First-principles data

We ran DFT (r2SCAN) on WIr3 (space group Pmmn) and found that its density of states within about 0.2 eV of the Fermi energy is 0.566 states/eV per atom. We ran HSE12s on Co3PtPd2 (100) (space group C2/m) (t_film = 10.9 Å) and found that its magnetic moment is 1.3 μB per atom. We ran DFT (r2SCAN) on UB12 (space group Fm-3m) and found that its volume per atom is 8 Å^3/atom. In the lab, it shows a volume of 8.01 Å³/atom (diffraction). When B2Al3N5 (space group Imm2) is calculated with DFT (r2SCAN) (remark: doubtful), the hole eff. mass (directional harmonic avg.) is 0.801 m_0. When Ti4InN2S (space group P-6m2) is calculated with vdW-DF3-opt1, the density of states within about 0.4 eV of the Fermi energy is 0.503 states/eV per atom. We ran N12 on As_{Te} (site 4 of 4) in Cd5HgS2Te4 (space group P3m1) (1 in every 12 substituted) (remark: doubtful) and found that its cell spin magnetic moment is 0.218 μB and its largest local magnetic moment (spin contribution) is 0.022 μB. We ran DFT (r2SCAN) on P_{S} (site 1 of 3) in Ti4PdS8 (space group C2/m) (1 in every 16 substituted) and found that its substitutional energy is 1.5 eV. When neutral V_{Mo} in MoCr4Ir (space group F-43m) (24-atom simulation cell, with respect to the elemental phases) is calculated with DFT (PBEsol), the energy of formation is 3.8 eV. We ran DFT (r2SCAN) on MgBiO3 (11-20) (space group R-3) (t_film = 11.1 Å) and found that its γ_surf is 0.9 J/m². When the (101) surface of Ti3Ru2Pt (space group P4/mmm) (8.8 Å film) is calculated with vdW-DF3-opt1, the workfunction is 4.0 eV. We ran DFT (PBEsol) on P_{In} in TlSe-type InGaTe2 (1 in every 8 substituted) (remark: doubtful: the moment doesn't fit the electron count, so bands are partly filled on this k-mesh) and found that its cell spin magnetic moment is 1.753 μB and its largest local magnetic moment (spin contribution) is 0.454 μB. When neutral Y_{Al} (5-fold site) in Y2PdAuAl4 (space group Amm2) (32-atom simulation cell, with respect to the elemental phases) is calculated with AM05 (remark: doubtful: it includes the strain energy of another functional's geometry), the energy of formation is 1.4 eV. We ran DFT (LDA) on Zn substituting for Au in HfAu2Al (space group Fm-3m) (1 in 16) (remark: doubtful: it includes the strain energy of another functional's geometry) and found that its substitutional energy is 0.9 eV. When neutral V_{Mg} (6-fold site) in BaMg2 (space group P63/mmc) (36-atom simulation cell, Ba-rich chemical potentials) is calculated with SCAN (remark: doubtful: it includes the strain energy of another functional's geometry), the energy of formation is 0.9 eV. When the (001) surface of Co4InO8 (space group F-43m) (8.1 Å film) is calculated with DFT (PBEsol), the workfunction is 5.4 eV. We ran DFT (PBEsol) on Ag8Al (space group I4/mmm) and found that its bulk elastic modulus is 120 GPa. We ran hybrid DFT (HSE06) on In substituting for Sn in Cs2SnCl3Br (space group I4mm) (1 in 5) and found that its cell spin magnetic moment is 1 μB and its largest local magnetic moment (spin contribution) is 0.362 μB. We ran DFT (PBEsol) on neutral V_{Ti} (site 1 of 2) in Ti6C5F (space group C2/m) (36-atom simulation cell, with respect to the elemental phases) and found that its energy of formation is 6.5 eV. When NaReF6 (space group Fm-3m) is calculated with DFT (LDA), the magnetic moment is 0.2 μB per atom. We ran PET-MAD-S 1.6 (machine-learned potential) on Y4Zn3Al (10-10) (space group R-3m) (t_film = 7.2 Å) and found that its γ_surf is 1.3 J/m². We ran DFT (r2SCAN) on a neutral O interstitial in Au2Ag (space group I4/mmm) (27-atom cell, Ag-rich) (remark: doubtful) and found that its energy of formation is 0.8 eV. We ran PBEsol+DMFT on Al substituting for Ge in Mn2Ni3Ge (space group R-3m) (1 in 4) and found that its max. long-lived d moment (PM state) is 3.724 μB and its largest instantaneous d-shell magnetic moment is 3.845 μB. When SrNi2Al9 (space group P6/mmm) is calculated with DFT (PBEsol), the density of states within about 0.4 eV of the Fermi energy is 0.350 states/eV per atom. We ran DFT (r2SCAN) on Cd_{V} in LaVO4 (space group P21/c) (1 in every 4 substituted) and found that its cell spin magnetic moment is 3 μB and its largest local magnetic moment (spin contribution) is 0.843 μB.